r2SCAN gives In₂Ag₂Sn₃ (No. 139) a density of states N(E) averaged over approximately E_F ± 0.2 eV of 0.394 states/eV per atom.
HSE06+D3 gives C₁₆H₈F₆O₆S₂ (No. 2) (P = 1.5 GPa) a cell volume per atom of 10.3 A^3/atom. When C16H8F6O6S2 (P-1) at ambient pressure is measured, the volume is 11.34 Å³/atom (100 K, diffraction).
HSE06 predicts that α-NiMoO₄ (biaxial ε_∥ = +1.6%, (001) plane) has a unit-cell edge length a of 9.752 Å, a lattice constant b of 8.925 Å, a c of 7.565 Å, a ρ of 4.852 g/cm3, a mean NN distance of 1.820 Å and a distance from nickel to the closest atom in its first coordination shell of 2.019 Å. Experiment gives NiMoO4 (C2/m) a = 9.566, b = 8.734, c = 7.649 Å (single crystal, 298 K, X-ray diffraction, on the paper's own axes).
PBEsol gives Ga₅AlAs₄Sb₂ (No. 156) (biaxial ε_∥ = +2.4%, (0001) plane) a ΔE vs. the undeformed cell of 11.64 meV/atom and an average in-plane normal stress (+ tensile, − compressive) of 3.133 GPa.
PET-OMat-S (machine-learned potential) predicts that Pt3PdGe4 (Pm) has a softest optical mode frequency at q = 0 (negative if unstable) of 44.09 cm^-1.
PBEsol predicts that NaMg₂AlSe₄ (No. 121) has a formation energy per atom of -1.09 eV atom⁻¹.
r2SCAN predicts that a sheet of GeBiSbS4 has a hole effective mass (harmonic mean over directions) of 1.021 m0.
MACE-MPA-0 (machine-learned potential) gives IrCu₄Al₅ (No. 12) a formation energy per atom of -0.37 eV atom⁻¹.